According to DFT (PBEsol), ZrHg2Sb [I-4m2] has an average volume per atom of 21.7 Å^3/atom.

At the hybrid DFT (HSE06) level, β-CuRbC2 shows a calculated Eg of 3.17 eV.

At the hybrid DFT (HSE06) level, ordered Ti0.75Hf0.25C [No. 65] (-3% equibiaxial strain in (001)) shows a density of electronic states g(E) within roughly 0.2 eV on either side of the Fermi level of 0.097 states/eV per atom.

At the LAK level, rhombohedral LaAlO3 [R-3c] (remark: doubtful) shows a reciprocal of the direction-averaged inverse hole effective mass of 1.647 mₑ.

According to r2SCAN+D3(BJ)-ATM, orthopyroxene MgGeO3 (-2.25% biaxial strain parallel to (001), zero out-of-plane strain) has a reciprocal of the direction-averaged inverse hole effective mass of 6.084 mₑ, an E(ε) − E(0) of 11.22 meV per atom and an average in-plane normal stress (+ tensile, − compressive) of -7.530 GPa.

According to DFT (PBEsol), Cu2BaO2 [No. 141] ([100] axis strained by +2%, remaining dimensions unchanged) has a calculated min. direct gap of 1.276 eV.

At the rev-vdW-DF2 level, Hf3ZrSe3Te5 [P3m1] (at 3 GPa) shows a density of electronic states g(E) within roughly 0.4 eV on either side of the Fermi level of 0.292 states/eV per atom.

According to SevenNet-l3i5 (machine-learned potential), ZnPb3Te4 [No. 215] has a heat of formation of -0.28 eV/atom.

At the r2SCAN+rVV10 level, C2H6Zn [No. 14] shows a cell length a of 3.826 angstrom, a lattice parameter b of 6.656 angstrom, a lattice constant c of 7.411 angstrom, a ρ of 1.915 g/cm3, a mean nearest-neighbour distance of 1.187 angstrom and a conventional unit cell angle β of 118.7 deg. Measurements on C2H6Zn (P21/c) find a = 7.457 Å (single crystal, 150 K, single-crystal X-ray diffraction, on the paper's own axes).

At the DFT (PBEsol) level, Pd3Al5 [Pmmm] shows a bulk modulus of 145 GPa.

At the PET-OMAD-S (machine-learned potential) level, Ag2SrSi2 [No. 139] (-2% equibiaxial strain in (001)) shows an average volume per atom of 19.1 Å^3/atom. When unstrained Ag2SrSi2 (I4/mmm) is measured, the volume is 20.11 Å³/atom (diffraction).

According to HSEsol, AlZr3Te [No. 63] has an average volume per atom of 23.5 Å^3/atom.

According to rVV10, Sc2Ge3S3Te3 [No. 160] has an average volume per atom of 26.0 Å^3/atom.

At the DFT (r2SCAN) level, ZrTi2NbN4 [R3m] shows a ρ of 6.665 g/cm3, a mean nearest-neighbour distance of 2.168 angstrom, a cell length a of 3.087 angstrom, a lattice constant c of 30.42 angstrom and an average nearest-neighbor distance at the 6-coordinate Zr site of 2.251 angstrom.

According to PBEsol+U, ordered Mg0.4Hg0.6Se0.2S0.2Te0.6 [No. 20] (remark: doubtful: the gap is so narrow that the bands may be inverted) has a reciprocal of the direction-averaged inverse hole effective mass of 0.170 mₑ.

According to hybrid DFT (HSE06), beta-MnNi has a net spin moment of 2.50 Bohr magnetons per atom.

According to PBEsol+DMFT, BiFe2Sr2SbN [No. 8] (in the Sr2Fe2BiAsN lattice) has a calculated Eg of 0.00 eV.

At the DFT (r2SCAN) level, ordered Sn0.5Ge0.5Se0.125S0.125Te0.75 [No. 6] (+2% biaxial strain parallel to (001), zero out-of-plane strain) shows an E(ε) − E(0) of 6.644 meV per atom and an average in-plane normal stress (+ tensile, − compressive) of 1.859 GPa.

At the optB88-vdW level, Hf3VSe7Te [P3m1] (remark: doubtful: it includes the strain energy of another functional's geometry) shows a heat of formation of -1.20 eV/atom.

According to DFT (PBEsol), Ni2CuSn [P4/mmm] has a θD from the mean sound velocity of 373.2 K.

At the MACE-MPA-0 (machine-learned potential) level, Mg5SrP4 [No. 164] shows an elastic constant C44 of 28.37 GPa, a Poisson's ratio (Voigt–Reuss–Hill average) of 0.321, a speed of sound (longitudinal, polycrystalline) of 6.001 km s⁻¹, a vt (polycrystal) of 3.079 km s⁻¹ and a θD from the mean sound velocity of 370.2 K.

According to DFT (PBEsol), SnGd3C [No. 221] has a density of electronic states g(E) within roughly 0.2 eV on either side of the Fermi level of 0.530 states/eV per atom, a spin polarisation near the Fermi level of -13.96 % and a highest spin moment of any atom of 6.853 μB.

At the DFT (PBEsol) level, MoHfTi2C4 [No. 12] shows a density of electronic states g(E) within roughly 0.2 eV on either side of the Fermi level of 0.327 states/eV per atom, a Hill shear modulus of 202.1 GPa, a Young's modulus (Voigt–Reuss–Hill average) of 490.0 GPa, a Poisson's ratio (Voigt–Reuss–Hill average) of 0.212, a speed of sound (longitudinal, polycrystalline) of 8.173 km s⁻¹ and a vt (polycrystal) of 4.938 km s⁻¹.

At the AM05 level, In3Rh4Y2 [No. 164] (remark: doubtful: it includes the strain energy of another functional's geometry) shows a heat of formation of -0.59 eV/atom.